First-principles data

Calculations on a defect pair of carbon replacing arsenic and beryllium replacing boron in cubic BAs with HSE06 yield a trap level E_t − E_v (−2/−1) of 0.46 eV and a trap depth E_c − E_t (−2/−1) of 1.36 eV. Calculations on RbLuMnS3 (rubidium lutetium manganese sulfide) (No. 63) with r2SCAN + spin-orbit coupling yield a manganese orbital moment m_orb for S ∥ c of 0.005 μ_B and an orbital moment μ_L of Mn for spins parallel to [0.19 1 0] of 0.010 μ_B. With r2SCAN, we obtain for La3Pt6Ga2 intermetallic (No. 229) an EFG tensor eigenvalue V_zz for Pt of 31.2 ×10²¹ V/m² and a Pt quadrupolar asymmetry parameter η_Q of 0.21. Calculations on Ni2VGa (I4/mmm) with r2SCAN (remark: With all its spins parallel, the crystal lies 2.7 meV per spin above this order in r2SCAN, which is far less than in the model. So its spins don't follow the model, and none of these values can be relied on) yield a Curie–Weiss temperature of -213 K. Calculations on Sr3AcFe2O8 (strontium actinium iron oxide) (No. 38) with r2SCAN+U yield an rms displacement of Ac along the a axis at 298 K of 0.074 Å, a u_rms(Ac) along b at 298 K of 0.072 Å, an rms thermal displacement of Ac atoms parallel to c at 298 K of 0.059 Å, an rms displacement of O along the a axis at 298 K of 0.088 Å, a u_rms(O) along b at 298 K of 0.088 Å and an rms thermal displacement of O atoms parallel to c at 298 K of 0.085 Å. Calculations on Ti3CrB4 (titanium chromium boride) (No. 6) with r2SCAN + spin-orbit coupling yield an orbital moment μ_L of Cr for spins parallel to [1 0 0.87] of -0.006 μ_B. Calculations on Sr2Bi2O2Te3 (No. 12) with r2SCAN + spin-orbit coupling (remark: The undoped crystal's own electrons and holes change the coefficient by 10 μV/K or more up to 10¹⁹ per cm³ at 900 K, and the second set's often at heavier doping and lower temperature too. Those values hang on the gap, and on giving electrons and holes the same relaxation time. r2SCAN usually makes a gap too narrow. HSE06 gives these bands a gap of 0.84 eV) yield a thermopower S (undoped, best-conducting direction, 600 K) of -19 μV/K and a thermopower S (undoped, best-conducting direction, 900 K) of 19 μV/K. With r2SCAN, we obtain for CeHTe (P63/mmc) a J_s of 0.17 T. Calculations on SrMg4Au intermetallic (No. 51) with r2SCAN yield an abs(C_Q) for Au of 65.1 MHz and a max. NQR freq. (Au) of 37.1 MHz. Calculations on titanium replacing tantalum in ferroelectric LiTaO3 (No. 161) (at the chemical potential limit most favorable to the defect) with r2SCAN with HSE06 band edges yield a formation energy (charge +3, Fermi level at VBM) of -1.65 eV and a formation energy (charge +2, Fermi level at VBM) of -0.61 eV. Calculations on a-Sb–Se (29 at.% Sb and 71 at.% Se) with r2SCAN+rVV10 yield a gravimetric density of 4.902 g/cc, an average coordination number of 2.330 and an average bond length of 2.562 Å. Calculations on CaPd6Au2 (P42/mnm) with r2SCAN yield an EFG tensor eigenvalue V_zz for Au of -8.15 ×10²¹ V/m² and an Au quadrupolar asymmetry parameter η_Q of 0.30. Calculations on Ba2SrPt7B2 (R-3m) with r2SCAN yield an EFG tensor eigenvalue V_zz for B of -0.17 ×10²¹ V/m², an abs(C_Q) for B of 0.168 MHz and a max. NQR freq. (B) of 0.084 MHz. Calculations on Cs5AuBi2 intermetallic (No. 166) with r2SCAN+rVV10 yield an EFG tensor eigenvalue V_zz for Au of -43.8 ×10²¹ V/m², an Au quadrupolar asymmetry parameter η_Q of 0.00, an abs(C_Q) for Au of 580 MHz and a max. NQR freq. (Au) of 290 MHz. Calculations on paraguanajuatite (Bi2Se3) with PBE0 yield a length of lattice vector a of 4.147 Å and a unit-cell parameter c of 31.410 Å. In experiments on Bi2Se3 (R-3m), a = 4.14, c = 28.701 Å (rhombohedral, 300 K, hexagonal setting, powder XRD). With r2SCAN, we obtain for the 197Au Mössbauer spectrum of Ca3LaAu4 intermetallic (No. 229) a gold quadrupole splitting Δ of 0.84 mm/s, an EFG tensor eigenvalue V_zz for Au of 7.91 ×10²¹ V/m² and an Au quadrupolar asymmetry parameter η_Q of 0.00. Calculations on PtAu4 intermetallic (No. 87) with r2SCAN yield an EFG tensor eigenvalue V_zz for Pt of 0.26 ×10²¹ V/m², a Pt quadrupolar asymmetry parameter η_Q of 0.00, an EFG tensor eigenvalue V_zz for Au of 3.02 ×10²¹ V/m², an Au quadrupolar asymmetry parameter η_Q of 0.92, an abs(C_Q) for Au of 40.0 MHz and a max. NQR freq. (Au) of 22.6 MHz. With r2SCAN+rVV10, we obtain for CuPdS4 (copper palladium sulfide) (No. 2) a copper 3d occupation number per atom of 9.6, an occupied Cu 3d band centre relative to E_F of -2.95 eV, a palladium 4d occupation number per atom of 8.9, an occupied Pd 4d band centre relative to E_F of -3.40 eV, a sulfur 3p occupation number per atom of 4.3 and an occupied S 3p band centre relative to E_F of -4.63 eV. Calculations on Ni5Pt6As (Immm) with r2SCAN + spin-orbit coupling yield a magneto-crystalline anisotropy energy density K_MCA of 1.17 MJ/m³, an E_MCA of 0.24 meV per magnetic atom, a magnetic anisotropy field H_K of 6.9 T, a magnetic hardness parameter √(K/(μ₀M_s²)) of 2.86 and an upper bound on (BH)_max of 36 kJ/m³. Calculations on CrFeCo6 intermetallic (No. 187) with r2SCAN + spin-orbit coupling yield a magneto-crystalline anisotropy energy density K_MCA of 0.50 MJ/m³, an E_MCA of 0.034 meV per magnetic atom, a magnetic anisotropy field H_K of 1.1 T, a magnetic hardness parameter √(K/(μ₀M_s²)) of 0.67 and an upper bound on (BH)_max of 280 kJ/m³. Calculations on Au2CuSi (Imm2) with r2SCAN yield an EFG tensor eigenvalue V_zz for Au of -19.0 ×10²¹ V/m², an Au quadrupolar asymmetry parameter η_Q of 0.21, an abs(C_Q) for Au of 251 MHz, a max. NQR freq. (Au) of 126 MHz and a Cu quadrupolar asymmetry parameter η_Q of 0.17. With r2SCAN + spin-orbit coupling, we obtain for ordered Sr0.5Ca1.5Sn (No. 26) (remark: The undoped crystal's own electrons and holes change the coefficient by 10 μV/K or more up to 10¹⁸ per cm³ at 600 K and up to 10¹⁹ at 900 K, and the second set's often at heavier doping and lower temperature too. Those values, of which some even have their sign reversed, hang on the gap, and on giving electrons and holes the same relaxation time. r2SCAN usually makes a gap too narrow. HSE06 gives these bands a gap of 0.57 eV) a relaxation-time-normalized electrical conductivity of the undoped crystal parallel to the b axis at 900 K of 0.21 ×10¹⁸ per Ω m s. Calculations on TlAgMnI4 (thallium silver manganese iodide) (No. 82) with r2SCAN + spin-orbit coupling yield a manganese orbital moment m_orb for S ∥ c of 0.039 μ_B and an orbital moment μ_L of Mn for spins parallel to the a axis of 0.017 μ_B. Calculations on Y2Bi intermetallic (No. 139) with r2SCAN yield a Curie temperature of 245 K, a MFA critical temperature T_c of 499 K, a Curie–Weiss temperature of 499 K, a D_sw of 364 meV Å² and an exchange stiffness parameter of 2.0 pJ/m. Calculations on Li5GaS4 (lithium gallium sulfide) (No. 11) with r2SCAN yield a hole polaron effective mass of 2.0 m0. Calculations on Li2NbO3 (lithium niobium oxide) (No. 2) with r2SCAN yield an ω_p of 0.32 eV, a Fermi velocity v_F (rms) of 1.48 ×10⁵ m/s, a ρ·λ of 786 ×10⁻¹⁶ Ω m², a minimum unscreened plasma frequency of 0.17 eV, a largest principal plasma frequency of 0.46 eV and a figure of merit ρλ along the optimal transport axis of 381 ×10⁻¹⁶ Ω m². Calculations on manganese replacing beryllium in Ag2BeSiS4 (No. 82) (at the chemical potential limit most favorable to the defect) with r2SCAN with HSE06 band edges (remark: further charges may be stable) yield a formation energy (charge 0, Fermi level at VBM) of 0.12 eV. With r2SCAN + spin-orbit coupling, we obtain for Zr4Co3Ir intermetallic (No. 47) an orbital moment μ_L of Ir for spins parallel to the a axis of 0.027 μ_B and an orbital magnetic moment of iridium with spins along the b axis of 0.028 μ_B. Calculations on VS3 (vanadium sulfide) (No. 11) with r2SCAN yield an antiferromagnetic ordering temperature of 42 K, a MFA critical temperature T_c of 136 K and a Curie–Weiss temperature of -184 K. With r2SCAN, we obtain for CaHfIrO6 (calcium hafnium iridium oxide) (No. 163) an abs(C_Q) for Hf of 1133 MHz, a max. NQR freq. (Hf) of 243 MHz, an EFG tensor eigenvalue V_zz for Ir of 0.61 ×10²¹ V/m², an Ir quadrupolar asymmetry parameter η_Q of 0.31, an abs(C_Q) for Ir of 12.1 MHz and a max. NQR freq. (Ir) of 6.15 MHz. Calculations on KNi(SO4)2 (No. 147) with r2SCAN+U shifted to the HSE06 gap yield a linear absorption coefficient (direct transitions, 589 nm) of 27 per μm. With HSE06 + spin-orbit coupling, we obtain for holes in 4H-SnS2 an absolute Seebeck coefficient S(T = 900 K) at doping level N = 1e+18 cm⁻³ of 864 μV/K, an absolute Seebeck coefficient S(T = 900 K) at doping level N = 1e+19 cm⁻³ of 665 μV/K, an absolute Seebeck coefficient S(T = 900 K) at doping level N = 1e+20 cm⁻³ of 467 μV/K and an absolute Seebeck coefficient S(T = 900 K) at doping level N = 1e+21 cm⁻³ of 272 μV/K.